First-principles data

According to DFT-LDA, Cs₂AgCl₇ in I4/mmm has a volume per atom of 27.1 Å³ per atom. According to hybrid DFT (HSE06), Sr4MnPdO6 in C2/m (remark: doubtful) has a volume per atom of 15.1 Å³ per atom. According to hybrid DFT (HSE06), InGa₂P₂As in P1 has a volume per atom of 22.9 Å³ per atom. According to hybrid DFT (HSE06), MoNbCN in P2₁/m has a volume per atom of 10.6 Å³ per atom. According to PBE0, Hg₂Zn₂Se₃Te in C2 has a volume per atom of 27.4 Å³ per atom. According to DFT (r2SCAN), CsIrS₂ in R-3m has a volume per atom of 22.5 Å³ per atom. At the hybrid DFT (HSE06) level, A15 Cr₃Ge shows a volume per atom of 11.5 Å³ per atom. According to DFT (PBEsol), Cd₃ZnSe₃Te in Pm (under biaxial strain of -1.6% in the (010) plane) has a volume per atom of 27.6 Å³ per atom. At the DFT-LDA level, KNbS₃ in Amm2 shows a volume per atom of 22.1 Å³ per atom. At the SevenNet-l3i5 (machine-learned potential) level, WRu₄Al₃ in I4/mmm shows a volume per atom of 14.0 Å³ per atom. At the BEEF-vdW level, Mg₂Zn₂SeS₃ in C2 shows a volume per atom of 22.7 Å³ per atom. According to PET-OMat-S (machine-learned potential), MgZnPb₂As₄ in I-4 (+1.2% uniaxial strain parallel to [100]) has a volume per atom of 29.0 Å³ per atom. At the DFT (r2SCAN) level, InAl₂NAs₂ in I-4m2 (under biaxial strain of +2% in the (001) plane) shows a volume per atom of 19.4 Å³ per atom. At the r²SCAN+D3(BJ) level, BePbSb2 in I-42d (-1% biaxial strain in the (100) plane) shows a volume per atom of 28.6 Å³ per atom. According to MACE-MPA-0 (machine-learned potential), YSbO₄ in P2₁/c has a volume per atom of 13.5 Å³ per atom. At the DFT (r2SCAN) level, CsAg₂Cl₂I in P2₁/m shows a volume per atom of 33.3 Å³ per atom. According to DFT-LDA, MgAg₂SnSe₄ in I-42m has a volume per atom of 26.2 Å³ per atom. According to MACE-MPA-0 (machine-learned potential), BaSbO₃ in R3 has a volume per atom of 17.8 Å³ per atom. At the PBE0+SOC level, Cd5SSe3Te in R3m (-1.2% uniaxial strain along [11-20]) shows a volume per atom of 29.2 Å³ per atom. At the DFT (r2SCAN) level, MgZn₂O₃ in I4/mmm (under biaxial strain of +1.6% in the (001) plane) shows a volume per atom of 9.8 Å³ per atom. According to SevenNet-0 (machine-learned potential), lanthanum diantimonide in P2₁/c (remark: doubtful) has a volume per atom of 30.7 Å³ per atom. According to DFT-LDA, Cu₂GeS₂Te in Cm has a volume per atom of 19.9 Å³ per atom. At the revTPSS level, ordered ScSe₀.₇₅S₀.₂₅ in Pm-3m shows a volume per atom of 19.6 Å³ per atom. At the DFT (r2SCAN) level, HfPt₂Au in I4/mmm (under biaxial strain of +1% in the (001) plane) shows a volume per atom of 16.8 Å³ per atom. At the DFT (PBEsol) level, rhombohedral perovskite LaCuO₃ (-1.2% uniaxial strain parallel to [11-20]) shows a volume per atom of 11.2 Å³ per atom. In the lab, unstrained LaCuO3 (R-3c) shows a volume of 11.54 Å³/atom (diffraction). At the DFT (PBEsol) level, CsMgBeBr₅ in P1 shows a volume per atom of 32.6 Å³ per atom. At the hybrid DFT (HSE06) level, LaMnSbO6 in P312 shows a volume per atom of 13.1 Å³ per atom. At the optB88-vdW level, Ca₂AgZn in P4/mmm shows a volume per atom of 24.8 Å³ per atom. At the DFT (r2SCAN) level, SrTaN₂ in R-3m shows a volume per atom of 13.2 Å³ per atom. At the Tersoff (force field) level, ordered Ge₀.₂₅Si₀.₇₅ in P-4m2 (under biaxial strain of +0.75% in the (001) plane) shows a volume per atom of 20.8 Å³ per atom. According to PET-OMAD-S (machine-learned potential), In₄AuSb₅ in Imm2 has a volume per atom of 33.3 Å³ per atom. At the BLYP level, Ti₃W in Pm-3n shows a volume per atom of 17.2 Å³ per atom.